1. tetragonal ordered Ba0.25Ca0.75S [P4/mmm, tetragonal]: hybrid DFT (HSE06) calculated band gap 3.2 eV
2. rhombohedral scandium gold telluride (ScAuTe2) [R-3m, rhombohedral]: hybrid DFT (HSE06) calculated band gap 1.1 eV
3. tetragonal intermetallic Ta3Cr [P4/mmm, tetragonal], (100)-plane biaxial strain: +2%: PET-OMat-S (machine-learned potential) (remark: without LO-TO splitting) highest zone-center phonon frequency 245 cm-1
4. monoclinic intermetallic NbPt [P2/m, monoclinic]: LDA (VWN) density of states within about 0.2 eV of the Fermi level 0.580 states/eV per atom
5. tetragonal intermetallic Fe2CoPtNi2 [P4mm, tetragonal], (110)-plane biaxial strain: -1.6%: PET-OMat-S (machine-learned potential) (remark: without LO-TO splitting) highest zone-center phonon frequency 275 cm-1
6. tetragonal titanium carbide (Ti2C) [P4_2/mnm, tetragonal]: DFT-PBEsol resistivity from phonons at 300 K (in the basal plane) 28.52 μΩ cm, resistivity from phonons at 300 K (along c) 20.51 μΩ cm, electron-phonon coupling constant λ 0.350, electrons' mean free path at 300 K 4.891 nm
7. tetragonal ordered Al0.5In0.5O [I4mm, tetragonal]: DFT-PBEsol mean electron effective mass 0.26 m_e
8. orthorhombic GaAl5P3Bi3 [Pmm2, orthorhombic]: PET-OMAD-S (machine-learned potential) (remark: without LO-TO splitting) highest zone-center phonon frequency 408 cm-1
9. Ca2Pd3Ge [R-3m]: DFT (r2SCAN) density 6.993 g/cm³, mean distance to the nearest neighbour 2.744 Å, lattice constant a 5.615 Å, lattice constant c 12.32 Å, mean distance from the Ge site to its 6 nearest neighbours 2.616 Å; vs experiment: a = 5.619, c = 12.167 Å (single crystal, single-crystal X-ray diffraction)
10. triclinic TiBr2Cl [P1, triclinic]: rVV10 lowest optical phonon at the zone centre (negative if imaginary) 62.84 cm⁻¹
11. rhombohedral sodium iridium sulfide (NaIrS2) [R-3m, rhombohedral]: DFT-PBEsol calculated smallest direct gap 1.081 eV
12. rhombohedral magnesium lutetium niobium oxide (Mg2LuNbO6) [R3, rhombohedral]: B1WC calculated smallest direct gap 5.312 eV